Calculated properties

the (112̄0) ZnCdSSe surface in R3m (6.1 Å film) was studied in DFT-PBE, where its surface energy equals 0.26 J/m².
The (110) surface of Li₂SiO₃ (dilithium metasilicate) in Cmc2₁ (14.0 Å film) was studied in HSE06@PBE, where its IP equals 7.04 eV.
Within DFT-PBEsol, a neutral Si-on-Ge antisite (site 2 of 2) in SiGe2N4 in P21/m (28-atom cell) is found to have a mean outward displacement of first-shell atoms from the defect site of -0.083 Å and a maximum host-atom displacement Δr_max of 0.090 Å.
LaSi₂TaO₈ in I4̄m2 was studied in MACE-MPA-0 (machine-learned potential), where its E_form equals -3.02 eV per atom.
Within DFT-PBEsol, a neutral O interstitial in W2B in I4/mcm (under -2% of biaxial strain in the (001) plane, 24-atom cell, W-rich) (remark: doubtful: it includes the strain energy of another functional's geometry) is found to have a defect formation enthalpy ΔHf of 0.91 eV.
the (101̄0) MnNb surface in R3̄m (3.4 Å film) was studied in DFT-PBE (remark: doubtful), where its N(E) within ~0.2 eV of EF equals 1.323 states/eV per atom.
The (100) surface of Si3C2Ge in I-4m2 (9.8 Å film) was studied in revPBE+D3(BJ) (remark: doubtful: it includes the strain energy of another functional's geometry), where its surface energy equals 1.55 J/m².
A P dopant on an O site (P_O) (site 3 of 4) in BaSrTi₂O₆ (BST 50/50) in Cm (16.7% P) was studied in DFT (r2SCAN) (remark: doubtful), where its net spin magnetisation per cell equals 1 Bohr magnetons.
A freestanding sheet of PbSe (lead monoselenide) was studied in DFT-PBE, where its electron affinity (EA) equals 3.22 eV.
Within DFT-PBEsol, V substituting for Mo (site 2 of 2) in β′-MoO3 in P21/c (1 in 8) (remark: doubtful) is found to have a net spin magnetisation per cell of 0.243 Bohr magnetons and a maximum site-projected spin moment of 0.032 Bohr magnetons.
Within HSE06@PBE, the (11-20) surface of Li2NbBiO6 in R-3 (7.8 Å film) is found to have a calculated E_gap of 2.55 eV.
Within optB88-vdW, Zn₃MgSe₄ in Pm3̄m (remark: doubtful: the cell and its end members may not have kept one structure) is found to have a ΔH_mix relative to MgSe (Fm3̄m) and ZnSe (Fm3̄m) of 11.58 meV per atom.
Within DFT-PBEsol, a neutral Co vacancy in Co2FeSi in Fm-3m (32-atom cell) is found to have a mean outward displacement of first-shell atoms from the defect site of -0.099 Å and a maximum host-atom displacement Δr_max of 0.141 Å.
The (10-10) surface of wurtzite CdS in P63mc (10.7 Å film) was studied in DFT-PBEsol, where its IP equals 5.92 eV. In experiments on CdS (P63mc), the ionisation energy is 7.26 eV (photoemission).
Within PBE+D3(BJ), an Au dopant on a Zn site (Au_Zn) in ZnMg₂O₃ in P3̄m1 (1 in 4) is found to have a net spin magnetisation per cell of 0.998 Bohr magnetons and a maximum site-projected spin moment of 0.498 Bohr magnetons.
Within HSE06@PBE, the (112̄0) GaInO₃ surface in R3c (10.5 Å film) is found to have an electron affinity (EA) of 5.32 eV.
Ni₂GeSi in P2₁/m was studied in DFT-PBE, where its closest atom–atom distance equals 2.286 Å.
the (010) WTaGe₂Si₂ surface in Amm2 (9.3 Å film) was studied in DFT-PBE (remark: doubtful: it includes the strain energy of another functional's geometry), where its surface energy equals 1.93 J/m².
the (110) Zn₂SO surface in P4/mmm (9.5 Å film) was studied in DFT (r2SCAN), where its IP equals 5.62 eV.
Within LAK, a La dopant on a Ba site (La_Ba) in SrBa₂O₃ in P3̄m1 (12.5% La) is found to have a calculated largest eigenvalue gap in the neighborhood of the Fermi level of 2.572 eV and a calculated energy gap between occupied and unoccupied states of 0.000 eV.
Within hybrid DFT (HSE06), a Se dopant on a Br site (Se_Br) in Pb₂RbPBr₂ in P6̄m2 (12.5% Se) (remark: doubtful) is found to have a calculated largest eigenvalue gap in the neighborhood of the Fermi level of 0.678 eV, a net spin magnetisation per cell of 0.500 Bohr magnetons and a maximum site-projected spin moment of 0.070 Bohr magnetons.
the (112̄0) MgGaScO₄ surface in R3m (5.0 Å film) was studied in DFT-PBE, where its IP equals 5.64 eV.
Within DFT-PBEsol, AlNi₂Ti₂Sb in R3m is found to have a cell parameter a of 4.067 Å and a unit cell dimension c of 20.06 Å.
A neutral B-on-Al antisite (B_Al) (site 1 of 2) in Al₂GaBN₄ in Aem2 (32-atom cell, from the pure elements) was studied in DFT-PBE, where its defect formation enthalpy ΔHf equals 2.46 eV.